berlinite AlPO4 in #152, +3.6% shear deformation between [1-100] and [11-20] by HSE06@PBE → theoretical Eg 7.44 eV; vs lab value: unstrained AlPO4 (phase not stated): optical gap = 8.1 eV
24R-ZnS in #160, under biaxial strain of -1.5% in the (11-20) plane by PET-OMat-S (machine-learned potential) → average volume per atom 19.8 Å³ per atom; vs lab value: unstrained ZnS (16-layer polytype, P63mc): volume = 19.78 Å³/atom (diffraction)
ScAl3O6 in R3 by GGA-PBEsol → lattice parameter a 4.921 Å, lattice constant c 13.22 Å, mass density 3.986 g/cc, ⟨dNN⟩ 1.888 Å
YAlN2 in #156 by revPBE → theoretical lowest direct bandgap 2.307 eV
MnFe2Pd3Ni6 in #25 by PET-OMat-S (machine-learned potential) → average volume per atom 12.4 Å³ per atom
PtWSe4 in #10, at 4 GPa by LDA → average DOS within approximately ±0.2 eV of the Fermi level 0.555 states/eV per atom
CuH4GaO4 in #10 by PBE+D3 (remark: doubtful) → average DOS within approximately ±0.2 eV of the Fermi level 0.155 states/eV per atom
P2Pd in I4/mmm by PBE+D3(BJ) → mass density 6.434 g/cc, ⟨dNN⟩ 2.482 Å, lattice parameter a 3.258 Å, lattice constant c 8.186 Å, average P-site bond length (4 nearest neighbors) 2.474 Å; vs lab value: P2Pd (C2/c): density = 5.638 g/cm³ (x-ray)
WSe2, nanosheet by HSEsol → theoretical Eg 2.27 eV
BaPt5 in #191 by GGA-PBEsol → average DOS within approximately ±0.2 eV of the Fermi level 0.644 states/eV per atom
lonsdaleite (C) in #194 by GGA-PBEsol → theoretical lowest direct bandgap 4.922 eV; vs lab value: C (diamond): smallest direct gap = 7.3 eV (E0' transition)
LaHg2 in #191 by PW91 → theoretical Eg 0.00 eV
GeSi5 in #164 by GFN1-xTB (tight binding) (remark: without LO-TO splitting) → highest phonon wavenumber at q = 0 (without LO–TO splitting) 454 cm⁻¹
K2S3 in #62 by PET-OMAD-S (machine-learned potential) → lowest optical-branch frequency at the BZ center (negative for an imaginary mode) 36.03 cm⁻¹
HfTi2N2O in I4mm by PET-OMat-S (machine-learned potential) → average volume per atom 10.6 Å³ per atom
ordered Sn0.5Si0.5S2 in #5 by GGA-PBEsol → theoretical lowest direct bandgap 1.626 eV
NaAg4Br5 in #12, under biaxial strain of +0.8% in the (001) plane by GGA-PBE → distance from Ag to its farthest first-shell neighbor 2.965 Å, (001) out-of-plane strain -0.929 %
Pb3Zn2S3Se2 in #160, in the Cd3Zn2S3Se2 lattice by LDA (remark: doubtful: a control may not isolate what it is meant to, or may not be quite as described) → harmonic mean of the directional hole effective masses 0.626 m_0
ordered Ge0.8Si0.2 in #74, under biaxial strain of -3% in the (010) plane by Tersoff (force field) → average volume per atom 21.1 Å³ per atom
Na2Au2TeSe in P4mm by GGA-PBEsol → heat of formation -0.40 eV atom⁻¹
ScBCO, nanosheet by GGA-PBEsol → harmonic mean of the directional hole effective masses 0.398 m_0
Cu4MgPb in #187, at 10 GPa by r²SCAN → theoretical Eg 0.00 eV
ZrMoN2 in P3m1, +3.38% shear strain between [0001] and [1-100] by LDA → average DOS within approximately ±0.4 eV of the Fermi level 0.427 states/eV per atom
Ba5Ta2V2O15 in #164 by r²SCAN → net magnetization 0.00 Bohr magnetons per atom
AlCu in #166 by GGA-PBE → mass density 5.441 g/cc, ⟨dNN⟩ 2.614 Å, lattice parameter a 2.781 Å, lattice constant c 12.38 Å, average Al-site bond length (12 nearest neighbors) 2.697 Å; vs lab value: AlCu (body-centered orthorhombic): density = 5.13 g/cm³
PtS2, nanosheet by HSEsol → theoretical Eg 2.57 eV
KBiF4 in R-3m by GGA-PBEsol → average volume per atom 17.0 Å³ per atom
ordered Zr0.5Ti0.5Si in #47 by LAK → average DOS within approximately ±0.2 eV of the Fermi level 0.444 states/eV per atom, mean magnitude of the group velocity on the Fermi surface 5.080 10⁵ m/s
Sn2N2S in #194 by PET-MAD-S 1.6 (machine-learned potential) → heat of formation 0.12 eV atom⁻¹
ScGaO3 in #161, in the InGaO3 lattice by PET-OMAD-S (machine-learned potential) → lowest optical-branch frequency at the BZ center (negative for an imaginary mode) 144.4 cm⁻¹
Sr2NCl in #166, +2% biaxial (0001) strain at constant perpendicular cell length by GGA-PBEsol (remark: without LO-TO splitting) → highest phonon wavenumber at q = 0 (without LO–TO splitting) 367 cm⁻¹
Hf2CO in #166 by GGA-PBEsol → average DOS within approximately ±0.2 eV of the Fermi level 0.261 states/eV per atom, mean magnitude of the group velocity on the Fermi surface 7.283 10⁵ m/s